Computed values

As measured, unstrained PtSe2 (P-3m1) has a volume of 20.18 Å³/atom (diffraction). We ran rev-vdW-DF2 on 1T-PtSe2 (space group P-3m1) (+1% biaxial strain in the (0001) plane) and found that its atomic volume is 20.7 Å^3/atom.
When Ba3C (space group P6_3/mcm) is calculated with PBEsol, the atomic volume is 44.1 Å^3/atom.
When SnGe3 (space group P-3m1) (+1.6% biaxial strain in the (0001) plane) is calculated with r2SCAN, the atomic volume is 26.5 Å^3/atom.
When Hf4WC5 (space group R-3m) (+0.8% uniaxial strain along [0001]) is calculated with PET-MAD-S 1.6 (machine-learned potential), the atomic volume is 12.0 Å^3/atom.
When Cu3FeSi4 (space group R3) is calculated with PBE, the atomic volume is 12.5 Å^3/atom.
We ran PBEsol on SrCaMn2Bi4 (space group P4mm) (remark: not the ground state) and found that its atomic volume is 27.3 Å^3/atom.
In experiments on BP (F-43m), the volume is 11.68 Å³/atom (diffraction). When BP (boron phosphide) (space group P-6m2) is calculated with r2SCAN+rVV10, the atomic volume is 16.3 Å^3/atom.
When CrVP2 (space group Imm2) is calculated with PBEsol, the atomic volume is 12.5 Å^3/atom.
When KTiOTe (space group Pmm2) (+1% biaxial strain in the (010) plane) is calculated with PBE, the atomic volume is 27.8 Å^3/atom.
As measured, unstrained BaCuF4 (Cmc21) has a volume of 14.46 Å³/atom (diffraction). When BaCuF4 (space group Cmc2_1) (-1% uniaxial strain along [100]) is calculated with PET-OMat-S (machine-learned potential), the atomic volume is 15.2 Å^3/atom.
When NbReS2Se2 (space group P-6m2) (-3% biaxial strain in the (0001) plane) is calculated with PBE+D3(BJ), the atomic volume is 18.1 Å^3/atom.
When AlB3N4 (space group Imm2) (at 0.5 GPa) is calculated with PBEsol+D3(BJ), the atomic volume is 9.1 Å^3/atom.